Calculated properties

At the r2SCAN+rVV10 level, beta-Ga2Se3 shows a compression modulus of 38 GPa. In the lab, Ga2Se3 (Cc) shows a bulk modulus of 51 GPa (powder, high-pressure X-ray diffraction).

At the r2SCAN meta-GGA level, BaCr2As2(103) surface [I4/mmm] shows an E_surf of 0.74 J/m^2.

At the r2SCAN+U level, Ca3MgMnO6 [R-3c] shows a mass density of 3.88 g/cc and an energy above the lowest-energy combination of other phases of -8 meV/atom.

According to r2SCAN meta-GGA, ScMnSi2 [Pbam] has a compression modulus of 106 GPa.

According to r2SCAN meta-GGA, Cu3AsSe2S2 [C2] has a compression modulus of 74 GPa.

According to r2SCAN+DMFT at 600 K with a fixed double counting, paramagnetic, Ca2CoRu3Ge4 [P-4m2] has a PM-state E_gap (DMFT) of 0.0 eV, a correlation-induced mass enhancement calculated with DMFT of 1.17, an instantaneous local moment from dynamical mean-field theory of 1.445 μ_B and a long-time local moment from DMFT of 0.13 μ_B.

According to HSE06 hybrid DFT, InTeS [P21/c] has a theoretical band gap of 0.49 eV.

At the r2SCAN+rVV10 level, W2TeSe3 [P3m1] shows a formation energy per atom of -0.46 eV atom⁻¹.

At the PBEsol+DMFT at 600 K with a fixed double counting, paramagnetic level, Mn4Co3 [R-3] shows a PM-state E_gap (DMFT) of 0.0 eV, a max. local √⟨m_z²⟩ (DMFT) of 3.49 μ_B and a long-time local moment from DMFT of 3.27 μ_B.

At the r2SCAN meta-GGA level, La5O2NS4(101) surface [C2/m] shows an E_surf of 0.72 J/m^2.

According to r2SCAN meta-GGA, Hf3AlC [Cmcm] has a mass density of 11.03 g/cc, an energy above the lowest-energy combination of other phases of -10 meV/atom, an atomization energy per atom of 6.74 eV atom⁻¹ and a DOS at the Fermi level of 0.48 per eV per atom.

According to HSEsol, zircon-type LuVO4 [I41/amd] has a magnetization M of 0.00 μB per atom.

At the r2SCAN+rVV10 level, HfGeO4 [I4_1/a] shows a volume per atom of 10.3 A^3/atom. In the lab, it shows a volume of 10.34 Å³/atom (diffraction).

According to r2SCAN meta-GGA, HfNbInC [P63mc] has a formation energy per atom of -0.68 eV atom⁻¹.

At the r2SCAN meta-GGA level, V5Cr [Cmmm] shows a magnetization M of 0.20 μB per atom.

At the PBEsol+DMFT at 600 K level, pyroxene CaCoGe2O6 shows a magnetic-ion PDOS normalized to the total DOS at the poorer DMFT gap edge (0 when the gap is absent or determined by a wide band) of 9 %.

At the r2SCAN+rVV10 level, RhSi [Pnma] shows a mass density of 8.02 g/cc, an atomization energy per atom of 6.17 eV atom⁻¹ and a DOS at the Fermi level of 0.261 per eV per atom. Measurements on it find a density of 8.071 g/cm³ (MnP type, X-ray density).

According to r2SCAN meta-GGA, BaMgSn2O6 [P4/mmm] has a formation energy per atom of -2.06 eV atom⁻¹.

At the G0W0 with spin-orbit coupling level, Cs2Bi2O5 [P1] shows a theoretical band gap of 3.80 eV.

At the r2SCAN+U level, Li5Fe7O12 [C2] shows a mass density of 4.70 g/cc and an energy above the lowest-energy combination of other phases of 22 meV/atom.

According to the RPA on the bulk modulus (on r2SCAN's orbitals), Sr2GeSe4 [Ama2] has a B0 (RPA) of 33 GPa.

According to HSE06 hybrid DFT, La3YO6 [Ia-3] has a theoretical band gap of 4.52 eV.

According to PBEsol+DMFT at 600 K, paramagnetic, CaTi2O4-type Fe3O4 (remark: probably too wide) has a paramagnetic DFT+DMFT gap of 3.87 eV.

At the r2SCAN meta-GGA level, CuAl3P2Se2 [P-4m2] shows a magnetization M of 0.00 μB per atom.

At the AFQMC on cohesion (against r2SCAN+rVV10) level, NaSrAs [P-62m] shows an AFQMC correction to E_coh of -0.22 eV atom⁻¹.

At the r2SCAN+U level, CuFe2V3O12 [P-1] shows a volume per atom of 12.9 A^3/atom.

At the r2SCAN+rVV10 level, BiS [P-3m1] shows a mass density of 7.25 g/cc, an energy above the lowest-energy combination of other phases of 40 meV/atom, an atomization energy per atom of 3.15 eV atom⁻¹ and a DOS at the Fermi level of 0.09 per eV per atom. Measurements on BiS (phase not stated) find a density of 7.7 g/cm³.

At the derived from G0W0 from HSE06 level, MgHgZn2S4 [I-42m] shows a one-shot GW bandgap correction ΔEg on top of HSE06 of 0.61 eV.

At the r2SCAN+rVV10 level, SrBe2N2 [I4/mcm] shows a mass density of 3.78 g/cc, an energy above the lowest-energy combination of other phases of -121 meV/atom and an atomization energy per atom of 5.13 eV atom⁻¹.

At the r2SCAN meta-GGA level, NaCuTiS3 [Pnma] shows a formation energy per atom of -1.25 eV atom⁻¹.

According to r2SCAN meta-GGA, Li2GeVO5 [P4/nmm] has a mass density of 3.78 g/cc, an energy above the lowest-energy combination of other phases of 6 meV/atom and an atomization energy per atom of 5.19 eV atom⁻¹.

According to r2SCAN+rVV10, CuBeGaSe3 [Cm] has a formation energy per atom of -0.66 eV atom⁻¹.